Simulation summary

PBEsol gives zincblende TiC (on the lattice of TaC) a calculated energy gap of 0.43 eV.
HSE06@PBE predicts that cubic SrSnO₃ in No. 221 has a calculated energy gap of 2.67 eV. Measurements on SrSnO3 (perovskite, Pnma) find an optical gap of 4.06 eV.
PBEsol predicts that Hg₄Zn₄S₅Se₃ in No. 8 (+2% uniaxial strain along [100]) has a calculated energy gap of 0.18 eV.
HSEsol predicts that ScGa₂AlO₆ in No. 8 (+4.5% biaxial strain in the (001) plane) has a calculated energy gap of 4.49 eV.
PBEsol predicts that CdZnSe₂ in No. 115 has a calculated energy gap of 0.74 eV. In the lab, CdZnSe2 (alloy, F-43m) shows a band gap of 2.1 eV (experimental value quoted from Adachi's 2009 compilation).
RPBE gives a 2D sheet of NbW₂S₃Se₃ a calculated energy gap of 0.00 eV.
WC predicts that SrHfO₃ in No. 160 (at 20 GPa) has a calculated energy gap of 3.83 eV. Measurements on SrHfO3 (cubic perovskite, Pm-3m) at ambient pressure find a band gap of 6.1 eV.
RPBE gives Ti₂CuAl in No. 47 a calculated energy gap of 0.00 eV.